Calculated properties

compound; symmetry; case; functional; remark; result; experiment
ruarsite (RuAsS); P21/c; -; DFT-HSE06; -; calculated energy band gap 1.68 eV; optical gap = 1.2 eV (arsenopyrite type, 298 K, approximate, diffuse reflectance)
hexagonal nickel antimonide; -; -; DFT (LDA); -; cell volume per atom 16.3 Å³/atom; volume = 17.22 Å³/atom (diffraction)
BaZnOS (barium zinc oxysulfide); Cmcm, No. 63; +1.2% biaxial strain in the (100) plane; DFT-PBEsol; -; cell volume per atom 19.3 Å³/atom; unstrained BaZnOS (Cmcm): volume = 19.47 Å³/atom (240 K, diffraction)
orthorhombic germanium monosulfide; -; at 2 GPa; MACE-MPA-0 (machine-learned potential); -; enthalpy relative to the rock-salt phase -48.13 meV/atom; -
NiFe; Pmmn; -2% biaxial strain in the (001) plane; PET-OMat-S (machine-learned potential); -; cell volume per atom 11.0 Å³/atom; unstrained NiFe (P4/mmm): volume = 11.49 Å³/atom (diffraction)
FeCoNi2; Pmm2; +2.4% biaxial strain in the (010) plane; DFT-PBEsol; -; magnetization M 1.40 Bohr magnetons per atom; -
HfMn6Sn6; P6/mmm; +1.5% uniaxial strain along [0001]; DFT-r2SCAN; -; "D(E) averaged from about 0.4 eV below to about 0.4 eV above EF 0.661 states/eV per atom; spin polarization ratio near the Fermi energy -36.57 %; maximum spin magnetic moment on a single atom 3.633 μ_B"; unstrained HfMn6Sn6 (P6/mmm): ordered moment = 2.18 μB (for Mn, at 2 K, by neutron diffraction)
intermetallic MnFePd6; Fm-3m, No. 225; -; DFT-PBEsol; doubtful; spin polarization ratio near the Fermi energy -23.21 %; -
titanium niobium vanadium nitride Ti2NbVN4; Pmmm, No. 47; -1% biaxial strain in the (001) plane; DFT-PBEsol; -; cell volume per atom 9.3 Å³/atom; -
Li8SnO6 (octalithium stannate); R-3, No. 148; +2% biaxial strain in the (10-10) plane; HSE06@PBE; -; calculated Eg^dir 5.583 eV; -
Mg2TiGeO6; R3; -; RPBE; -; electron effective mass 1.26 m_0; -
MnSe (manganese selenide); R-3m, No. 166; -; PBEsol+U; -; maximum spin magnetic moment on a single atom 4.499 μ_B; -
Ga4SSe2Te; P3m1, No. 156; -; DFT (LDA); -; hole eff. mass (directional harmonic avg.) 0.285 m_0; -
GeSSe; -; sheet, +4% biaxial strain in its plane; DFT-PBE; -; "energy relative to the unstrained structure 30.87 meV/atom; mean in-plane 2D stress (positive = tensile) 3.292 N/m"; -
As4Ge2MgSn; Cm, No. 8; -; r²SCAN+rVV10; doubtful: it includes the strain energy of another functional's geometry; formation enthalpy 0.10 eV/atom; -
beryllium tantalum vanadium phosphide Be2TaVP2; P-6m2, No. 187; -; MACE-MPA-0 (machine-learned potential); doubtful: it relaxed to a cell whose proportions differ from the given one's by over 8%; formation enthalpy -0.33 eV/atom; -